Computed values

Formula, Symmetry, Method, Remark, Result, experiment
Cl2RbTl, "P4/mmm, no. 123", hybrid DFT (HSE06), -, calculated energy band gap 2.99 eV, -
KPt5(CN)11, P1, "HSE06, on the structure from r2SCAN, of the electrons alone, at long wavelengths", -, birefringence at the HSE06 level 0.486; HSE06 refractive index 1.776, -
InLa6Th, "Fm-3m, no. 225", r2SCAN+rVV10, -, atomic volume 32.8 Å³/atom, -
KNaS, "P4/nmm, no. 129", DFT (r2SCAN), -, formation enthalpy -1.29 eV per atom, -
Rh3Zr5, "P6_3/mcm, no. 193", DFT (r2SCAN), -, atomic volume 19.2 Å³/atom, -
HfRaS3, "P6_3/mmc, no. 194", "r2SCAN with independent particles and HSE06's gap, where absorption reaches 1 per μm", -, absorption onset (α = 1 μm⁻¹) 1.20 eV, -
CN4Th2, "P-3m1, no. 164", DFT (r2SCAN), without LO-TO splitting, highest phonon wavenumber at q = 0 (without LO–TO splitting) 2072 1/cm, -
CaNaO4V, "Cmcm, no. 63", DFT (PBEsol), -, atomic volume 13.7 Å³/atom, volume 13.80 Å³/atom (diffraction)
GaInSe3, "Cc, no. 9", DFT (r2SCAN), -, atomic volume 27.8 Å³/atom, -
BaCuSn2, Cmcm, DFT (r2SCAN), -, "total solar absorptance of a smooth, flat surface 47 %; negative of the ratio of the real to the imaginary part of the permittivity at 800 nm 0.00; optical reflectivity at a wavelength of 800 nm 51 %; light transmittance τv of a layer of thickness 10 nm under daylight illumination 32 %; reflectance difference between polarizations at 800 nm 14 points", -
Br5Ge6H, "P3m1, no. 156", DFT (r2SCAN), -, smallest splitting between the lowest and next conduction bands near the conduction band minimum 0.05 eV; closest approach in energy of the top valence band to the next lower band around the VBM 0.00 eV; abs(Ec↑ − Ec↓) 0.00 eV; energy separation between the VBM and the opposite-spin valence band edge 0.00 eV; mean in-plane me* (r²SCAN) 0.11 m₀, -
BBeIr2Pa, "I4mm, no. 107", DFT (r2SCAN), -, formation enthalpy -0.74 eV per atom, -